Computed values

compound; space group; system; lab value; functional; calculated E_g [eV]
WMoN2 (tungsten molybdenum nitride); #44; +0.5% uniaxial deformation along [100]; -; r2SCAN meta-GGA; 0.00
Ca2LaTaO6 (calcium lanthanum tantalum oxide); #25; at a pressure of 2 GPa; -; HSE06@PBE; 3.65
Ga5AlN6; R3; +1% uniaxial strain along [0001], other dimensions held; -; HSE06@PBE; 3.44
YNi2Si2 (yttrium nickel silicide); #139; +1.6% uniaxial deformation along [100]; -; PBE+rVV10L; 0.00
Mn3SnN; Pm-3m; -; -; DFT (PBE); 0.00
GeSi3O8; #5; at a pressure of 9 GPa; -; optB88-vdW; 4.77
CoPt4Pd3Si8 (cobalt platinum palladium silicide); #6; +3.6% uniaxial deformation along [100]; -; SCAN; 0.00
coloradoite (HgTe); -; -; band gap 0.0 eV (zincblende, 298 K, zero-gap, direct); WC; 0.00
Ta3Nb2VN6 (tantalum niobium vanadium nitride); #143; -1.2% (0001) biaxial strain; -; r2SCAN+SOC; 0.00
Ca4Mg7Zn; Amm2; +1% biaxial strain in the (001) plane; -; PBE+D3(BJ); 0.00
Zn3SeTe2; #36; +4.5% (001) biaxial strain; -; DFT (PBE); 0.75
Zn2SSe; #156; -; -; DFT (PBEsol); 1.48
Pd3PtAl3Ge; R3; +1.6% biaxial strain in the (0001) plane, other dimensions held; -; DFT (PBEsol); 0.00
Cu-Nb-Mo-Co compound CuNb2MoCo8; #115; at the lattice parameters of TiNb2MoCo8; -; rev-vdW-DF2; 0.00
Zn2Mg2S3Se; #156; -; -; DFT (PBEsol); 1.75
cubic PbHfO3; Pm-3m; at 3 GPa; PbHfO3 (perovskite, Pbam) at ambient pressure: band gap 3.4 eV (optical measurement); PBE0@PBE; 4.21